DFT results

We ran PET-OMat-S (machine-learned potential) on FeTeSe in P2/m and found that its shear modulus (Hill average) is 69.51 GPa, its Young's modulus (Hill average) is 171.5 GPa, its Poisson's ratio (Hill average) is 0.234, its longitudinal speed of sound in a polycrystal is 5.118 km/s, its transverse speed of sound in a polycrystal is 3.017 km/s and its elastic Debye temperature is 372.9 K.

We ran DFT (PBEsol) on Lu$_{2}$RhCuGe$_{4}$ in Amm2 and found that its formation energy is -0.6 eV/atom.

We ran HSE06 hybrid DFT on TiTa$_{2}$W$_{5}$ in Pm and found that its volume is 16 Å³/atom.

We ran r2SCAN meta-GGA on MAX-phase Cr$_{2}$AlC and found that its volume is 11 Å³/atom.

We ran DFT-LDA on PbCd$_{2}$SeTe$_{2}$ in P3m1 (at 2 GPa) and found that its calculated band gap is 0.3 eV.

Measurements on C6H13ClN2 (Cmc21) at ambient pressure find a volume of 8.37 Å³/atom (120 K, diffraction). We ran HSE06+D3(BJ) on C$_{6}$H$_{13}$ClN$_{2}$ in Cmc2$_{1}$ (at 3 GPa) and found that its volume is 7 Å³/atom.

When Mg$_{2}$Zn$_{2}$S$_{3}$Te in R3m is calculated with PET-OMat-S (machine-learned potential), the lowest optical phonon at the zone centre (negative if imaginary) is 37.74 cm⁻¹.

We ran DFT (PBEsol) on TiNi$_{5}$Cu$_{2}$ in I4/mmm (+0.8% biaxial strain in the (001) plane) and found that its volume is 11 Å³/atom.

We ran vdW-DF-C09 on KAu2P in I-42d (+1.5% biaxial strain in the (001) plane, other dimensions held) and found that its hole mass (harmonic mean over directions) is 0.284 m_e.

When Fe$_{2}$Ni$_{3}$Ge in P-3m1 (at 1.5 GPa) is calculated with r2SCAN meta-GGA, the density of states within about 0.4 eV of the Fermi level is 0.684 states/eV per atom, the spin polarisation near the Fermi level is -48.92 % and the largest spin moment on one atom is 2.938 μB.

When Dy2CuGa in P4/mmm (-1.5% uniaxial strain along [001]) is calculated with PBEsol+SOC (remark: not the ground state), the density of states within about 0.2 eV of the Fermi level is 3.997 states/eV per atom, the largest spin moment on one atom is 4.508 μB and the largest orbital moment on one atom, in size is 3.245 μB.

We ran r²SCAN+D3(BJ) on Mg2In2Se3Te2 in P-3m1 (on the lattice of Mg2In2S3Te2) and found that its mean distance to the nearest neighbour is 2.612 Å and its mean distance from the Se site to its first shell of neighbours is 2.685 Å.

When MgAu$_{2}$F$_{12}$ in P-4m2 (at 1.5 GPa) is calculated with PET-OMat-S+D3(BJ) (machine-learned potential), the volume is 15 Å³/atom.

We ran DFT-LDA on ordered Si$_{2.5}$Ge$_{1.5}$C in Cm (at 6 GPa) and found that its density of states within about 0.2 eV of the Fermi level is 0.072 states/eV per atom.

When ordered GaTe$_{0.5}$Se$_{0.5}$ in P6$_{3}$mc (+0.8% biaxial strain in the (0001) plane) is calculated with PET-OMat-S+D3(BJ) (machine-learned potential) (remark: without LO-TO splitting), the highest zone-center phonon is 283 cm-1.

We ran optB88-vdW on Hf2RePt in P4/mmm (remark: doubtful: differences from other cells or methods may come from unequal k-meshes, smearings or other settings) and found that its elastic constant C44 is 75.63 GPa.

When Rh4CoNiAl6 in C2/m is calculated with r2SCAN meta-GGA, the mean distance from the Co site to its 14 nearest neighbours is 2.696 Å.

When Ta$_{5}$WV$_{4}$ in P4/mmm is calculated with r2SCAN meta-GGA, the density is 13.45 g/cm³, the mean distance to the nearest neighbour is 2.742 Å, the lattice constant a is 3.176 Å, the lattice constant c is 15.82 Å and the mean distance from the V site to its 8 nearest neighbours is 2.740 Å.

When Sr$_{3}$HfMn$_{2}$O$_{9}$ in P-3m1 is calculated with LDA+U, the largest spin moment on one atom is 2.909 μB.

We ran rev-vdW-DF2 on HfTiS$_{2}$Se$_{2}$ in P-3m1 and found that its density of states within about 0.2 eV of the Fermi level is 0.260 states/eV per atom.

We ran HSE06 hybrid DFT on Ca$_{2}$Ag$_{2}$ZrSe$_{4}$S in Cm (on the lattice of Sr2Ag2ZrSe4S) and found that its calculated smallest direct gap is 1.558 eV.

When Cu2CdSiO2Te2 in C2 is calculated with r2SCAN meta-GGA, the onset of strong absorption (10 per μm) is 2.142 eV, the reflectance at 589 nm is 31.72 %, the refractive index at 589 nm is 3.519, the extinction coefficient at 589 nm is 0.439, the refractive index at 193 nm is 1.726 and the extinction coefficient at 193 nm is 1.753.

When NiAgCu$_{2}$Al$_{6}$ in P3m1 is calculated with DFT (PBEsol), the volume is 15 Å³/atom.

Experimentally, Fe (γ (fcc)) has an ordered moment of 0.7 μB (for Fe, precipitates in fcc copper, 1.5-4.6 K, neutron diffraction). We ran HSE06 hybrid DFT on Fe in Fm-3m (spins up-up-down-down) and found that its density of states within about 0.4 eV of the Fermi level is 0.431 states/eV per atom and its largest spin moment on one atom is 2.788 μB.